Calculated properties

We ran DFT-PBEsol on ordered In₀.₂₅Ga₀.₂₅Al₀.₅N [Cm] and found that its lattice constant a is 11.89 Å, its lattice constant b is 3.223 Å and its lattice constant c is 11.22 Å.

We ran DFT-PBEsol on a C_N center (next to 6 Ti) in ordered Hf₀.₂Zr₀.₄Ti₀.₄N [R3̄m] (doped with 20% carbon) and found that its lattice constant a is 3.132 Å, its lattice constant c is 38.38 Å, its mean distance from the doped site to its 6 nearest neighbours is 2.161 Å and its change in volume per atom is 1.324 %.

We ran DFT-PBEsol on In₂GaTe₂Se [P3m1] and found that its lattice constant a is 4.220 Å and its lattice constant c is 10.19 Å.

We ran DFT-PBE on Zn₃SSe₂ [P3m1] and found that its lattice constant a is 3.982 Å, its lattice constant c is 9.760 Å, its density is 4.785 g/cm³, its mean distance to the nearest neighbour is 2.415 Å and its shortest distance between two atoms is 2.355 Å.

We ran DFT-PBEsol on Ag2PdSn [P3m1] and found that its lattice constant a is 3.061 Å, its lattice constant c is 8.846 Å, its density is 10.20 g/cm³, its mean distance to the nearest neighbour is 2.762 Å and its shortest distance between two atoms is 2.701 Å.

When Sb substituting for Te (site 2 of 3) in W2SeTe3 [P3m1] (1 in 12) is calculated with rev-vdW-DF2, the lattice constant a is 3.485 Å, the lattice constant c is 13.69 Å, the mean distance from the doped site to its 3 nearest neighbours is 2.786 Å and the change in volume per atom is -0.710 %.

When B2 CoTi [Pm3̄m] is calculated with DFT-PBE, the lattice constant a is 2.984 Å, the density is 6.673 g/cm³, the mean distance to the nearest neighbour is 2.584 Å and the shortest distance between two atoms is 2.584 Å. As measured, it has a = 2.994 Å (bcc, 298 K).

When HfTiBN [R3m] is calculated with DFT-PBEsol, the lattice constant a is 3.159 Å and the lattice constant c is 15.78 Å.

When chalcopyrite AgAlSe₂ [I4̄2d] is calculated with DFT-PBE, the lattice constant a is 6.031 Å and the lattice constant c is 11.12 Å. In the lab, AgAlSe2 (I-42d) shows a = 5.968 Å.

We ran DFT-PBE on a B_Si center (site 4 of 9) in Sn₅Si₉ [Cm] (1 of 27 replaced) and found that its lattice constant a is 7.160 Å, its lattice constant b is 4.133 Å, its lattice constant c is 23.90 Å, its mean distance from the doped site to its 4 nearest neighbours is 2.238 Å and its change in volume per atom is -2.088 %.

We ran rVV10 on a Sc_W center in ordered W₀.₂₅Mo₀.₇₅Se₀.₅Te₁.₅ [P3m1] (1 of 4 replaced) and found that its lattice constant a is 3.556 Å, its lattice constant c is 27.94 Å, its mean distance from the doped site to its 6 nearest neighbours is 2.780 Å and its change in volume per atom is 1.189 %.

When a Bi_Te center (next to 3 W) in ordered W₀.₅Mo₀.₅Te₂ [P6̄m2] (doped with 6.25% bismuth) is calculated with rev-vdW-DF2, the lattice constant a is 3.528 Å, the lattice constant c is 14.12 Å, the mean distance from the doped site to its 3 nearest neighbours is 2.885 Å and the change in volume per atom is -0.162 %.

When a C_N center in wurtzite AlN (1 of 18 replaced) is calculated with DFT-PBEsol, the lattice constant a is 3.135 Å, the lattice constant c is 4.972 Å, the mean distance from the doped site to its 4 nearest neighbours is 1.956 Å and the change in volume per atom is 0.961 %.

When ordered Hg₀.₅Cd₀.₅S [P6₃mc] is calculated with DFT-PBEsol, the lattice constant a is 4.148 Å, the lattice constant c is 13.51 Å, the density is 6.221 g/cm³, the mean distance to the nearest neighbour is 2.534 Å and the shortest distance between two atoms is 2.529 Å.

When TiSi [Cmmm] is calculated with DFT-r2SCAN, the lattice constant a is 3.652 Å, the lattice constant b is 4.146 Å and the lattice constant c is 3.810 Å.

When an As_Te center in Bi₂TeI [R3̄m] (1 of 8 replaced) is calculated with r²SCAN+D3(BJ), the lattice constant a is 4.372 Å, the lattice constant c is 54.19 Å, the mean distance from the doped site to its 3 nearest neighbours is 2.832 Å and the change in volume per atom is -2.311 %.

We ran DFT-r2SCAN on ordered Mg₀.₅Zn₀.₅O [Cm] and found that its lattice constant a is 10.68 Å, its lattice constant b is 3.233 Å, its lattice constant c is 9.076 Å and its β of the conventional cell is 115.1 °.

When a sheet of W₂MoS₄Se₂ is calculated with DFT-r2SCAN, the lattice constant a is 3.230 Å, the lattice constant b is 16.76 Å and the height between the outermost atoms is 3.357 Å.

When Ga substituting for Si in Y2AlSi2 [Immm] (16.7% Ga) is calculated with DFT-r2SCAN, the lattice constant a is 4.089 Å and the lattice constant c is 8.779 Å.

We ran DFT-PBEsol on an In_Ga center (site 2 of 5) in Ga₅AlAs₆ [P3m1] (1 of 15 replaced) and found that its lattice constant a is 4.024 Å, its lattice constant c is 19.90 Å, its mean distance from the doped site to its 4 nearest neighbours is 2.595 Å and its change in volume per atom is 1.142 %.

We ran PBE+D3(BJ) on a P_Se center in MoNbS₂Se₂ [P6̄m2] (1 of 8 replaced) and found that its lattice constant a is 3.267 Å, its lattice constant c is 12.34 Å, its mean distance from the doped site to its 3 nearest neighbours is 2.425 Å and its change in volume per atom is -0.634 %.

We ran DFT-PBEsol on RuCuAl [Fmmm] and found that its lattice constant a is 4.635 Å, its lattice constant b is 7.646 Å and its lattice constant c is 8.954 Å.

We ran DFT-PBE on a Ga_As center in SrPtAs [P6₃/mmc] (1 of 8 replaced) and found that its lattice constant a is 4.309 Å, its lattice constant c is 9.038 Å, its mean distance from the doped site to its 3 nearest neighbours is 2.474 Å and its change in volume per atom is 0.089 %.

When a Bi_Te center in CdI2-type ZrTe₂ (1 of 18 replaced) is calculated with r²SCAN+D3(BJ), the lattice constant a is 3.976 Å, the lattice constant c is 6.684 Å, the mean distance from the doped site to its 3 nearest neighbours is 2.992 Å and the change in volume per atom is -0.965 %.

When an Al_Sn center in ordered Ge₁.₅Sn₁.₅N₄ [R3̄m] (1 of 6 replaced) is calculated with DFT-r2SCAN, the lattice constant a is 6.040 Å, the lattice constant c is 14.89 Å, the mean distance from the doped site to its 6 nearest neighbours is 2.042 Å and the change in volume per atom is -2.701 %.

We ran DFT-PBEsol on a Ga_Sn center in kesterite Ag₂ZnSnTe₄ (1 of 4 replaced) and found that its lattice constant a is 6.281 Å, its lattice constant c is 12.43 Å, its mean distance from the doped site to its 4 nearest neighbours is 2.642 Å and its change in volume per atom is -1.683 %.

We ran DFT (LDA) on an O_N center (site 2 of 4) in GeSi₂N₄ [P2₁/m] (1 of 16 replaced) and found that its lattice constant a is 7.700 Å, its lattice constant b is 2.970 Å, its lattice constant c is 7.764 Å, its mean distance from the doped site to its 3 nearest neighbours is 1.808 Å and its change in volume per atom is 1.265 %.

When CuPt-ordered Ga₀.₅Al₀.₅As is calculated with DFT-PBE, the lattice constant a is 4.067 Å and the lattice constant c is 19.92 Å.

When LaAu [Cmcm] (under -0.5% of biaxial strain in the (001) plane) is calculated with DFT-PBEsol, the lattice constant a is 3.912 Å, the lattice constant b is 11.31 Å and the lattice constant c is 4.792 Å. Experimentally, LaAu (Cmcm) has a = 3.95, b = 11.2, c = 4.78 Å (on the paper's own axes).

When Sn substituting for Al (next to 2 As and 2 Sb) in Ga3Al3As2Sb4 [P1] (1 in 6) is calculated with DFT-PBEsol, the lattice constant a is 4.288 Å, the lattice constant b is 7.400 Å, the lattice constant c is 11.25 Å, the mean distance from the doped site to its 4 nearest neighbours is 2.781 Å and the change in volume per atom is 2.485 %.

When YSc₂InN₄ [R3m] is calculated with DFT-PBEsol, the lattice constant a is 3.282 Å, the lattice constant c is 31.64 Å, the density is 5.903 g/cm³, the mean distance to the nearest neighbour is 2.287 Å and the mean distance from In to its 6 nearest neighbours is 2.327 Å.

We ran PBE+D3(BJ) on Bi substituting for S (site 1 of 5) in Nb2W2S5Se3 [P3m1] (1 in 15) and found that its lattice constant a is 3.252 Å, its lattice constant c is 25.06 Å, its mean distance from the doped site to its 3 nearest neighbours is 3.099 Å and its change in volume per atom is 1.002 %.